Computed values

Calculations on quaternary Heusler MnCoNiSn [F-43m] (+1% biaxial strain in the (001) plane, other dimensions held) with DFT (PBEsol) yield a net spin moment of 1.21 μB per atom. In experiments on unstrained MnCoNiSn (F-43m), the saturation moment per atom is 1.2 μB (5 K, magnetisation isotherm to 50 kOe).
With r2SCAN meta-GGA, we obtain for MnFeGa2 [P4/mmm] a DOS within ~0.4 eV of EF of 0.462 states/eV per atom, a near-EF spin polarization of -9.82 % and a highest spin moment of any atom of 3.416 μB.
Calculations on HfPbGe2O8 [Cmmm] with DFT (PBEsol) (remark: without LO-TO splitting) yield a highest-frequency Γ mode without LO–TO splitting of 776 cm⁻¹.
With HSE06 hybrid DFT, we obtain for CaLiYIn [F-43m] a calculated band gap of 0.00 eV.
Calculations on Ba3La [Pmm2] (in the Ba3Sr lattice) with r2SCAN meta-GGA yield a DOS within ~0.2 eV of EF of 2.040 states/eV per atom, a polarization-averaged intraband plasma energy of 1.789 eV and a ρ0λ averaged over transport directions of 32.78 10⁻¹⁶ Ω m².
Calculations on CsIF [I4/mmm] with DFT (PBEsol) yield an elastic Debye temperature θD of 125.8 K.
Calculations on Ta2O5 [Cmmm] with DFT (PBEsol) yield a cell volume per atom of 13.8 Å³/atom. Measurements on Ta2O5 (Pmmm) find a volume of 12.73 Å³/atom (diffraction).
With r²SCAN+rVV10, we obtain for Ag5InSb [P4/mmm] a DOS within ~0.2 eV of EF of 0.308 states/eV per atom.
With r2SCAN meta-GGA, we obtain for In3Pt2 [C2/m] a cell volume per atom of 20.1 Å³/atom.
With DFT (PBEsol), we obtain for Nb4ZnGaC2 [P-6m2] an elastic constant C33 of 270.9 GPa, an elastic constant C44 of 115.1 GPa, a Poisson's ratio from the Hill-averaged bulk and shear moduli of 0.249, an aggregate compressional wave velocity VP of 6.484 km/s, an aggregate shear-wave velocity VS of 3.750 km/s and an elastic Debye temperature θD of 511.2 K.
With r²SCAN+rVV10, we obtain for Al4PAsSb2 [R3m] a reciprocal of the direction-averaged inverse hole effective mass of 0.267 m₀.
Calculations on Rb2NaLiSe2 [P-4m2] with SevenNet-l3i5 (machine-learned potential) yield a bulk modulus of 20 GPa.
With r2SCAN meta-GGA, we obtain for GaB3As3P [P3m1] a density of 4.902 g/cm^3, a mean NN distance of 2.089 Å, an a-axis lattice constant of 3.460 Å, a cell parameter along the c axis of 11.69 Å and a ⟨d⟩ from the P site to its 4 NNs of 2.065 Å.
With r2SCAN meta-GGA, we obtain for MgCd2Zn5Se8 [P3m1] (remark: without LO-TO splitting) a highest-frequency Γ mode without LO–TO splitting of 325 cm⁻¹.
Calculations on TiMoGe [Pmm2] (on the lattice of TiNbGe) with r2SCAN meta-GGA yield a mean NN distance of 2.651 Å and an average distance from the Mo site to the atoms in its nearest-neighbour shell of 2.674 Å.
With r²SCAN+D3(BJ), we obtain for CsRbAsBr5 [Imm2] an E_form of -1.46 eV atom⁻¹.
Calculations on YScSn2 [Pm] with MS-B86bl yield a cell volume per atom of 25.8 Å³/atom.
With HSE06 hybrid DFT, we obtain for tetragonal iron disilicide ((001) in-plane biaxial strain of -0.8%) a calculated band gap of 0.00 eV. When unstrained FeSi2 (β, orthorhombic, Cmce) is measured, the band gap is 0.87 eV (298 K, direct).
With r²SCAN+rVV10, we obtain for Ni5GeAl [P4/mmm] an E_form of -0.15 eV atom⁻¹.
With r2SCAN meta-GGA, we obtain for TiVSi [P4/nmm] (uniaxial strain ε = -1% along [100]) a DOS within ~0.2 eV of EF of 0.508 states/eV per atom, an energy relative to the unstrained structure of -0.224 meV atom⁻¹ and a longitudinal stress in uniaxial tension (+) or compression (−) of 0.454 GPa.
Calculations on Fr2SnCl4 [I4/mmm] (in the Fr2GeCl4 lattice) with r2SCAN meta-GGA (remark: without LO-TO splitting) yield a highest-frequency Γ mode without LO–TO splitting of 190 cm⁻¹.
With r2SCAN meta-GGA, we obtain for Ba2HgAsSb [P2_1/m] a reciprocal of the direction-averaged inverse hole effective mass of 0.137 m₀.
With DFT (PBEsol), we obtain for LiLa2AuO2Se2 [P-4m2] (+0.8% biaxial strain in the (001) plane) an energy relative to the unstrained structure of 0.988 meV atom⁻¹ and a mean in-plane normal stress in the tension-positive convention of 1.052 GPa.
Calculations on GaSBr [Pmn2_1] with optB88-vdW (remark: without LO-TO splitting) yield a highest-frequency Γ mode without LO–TO splitting of 341 cm⁻¹.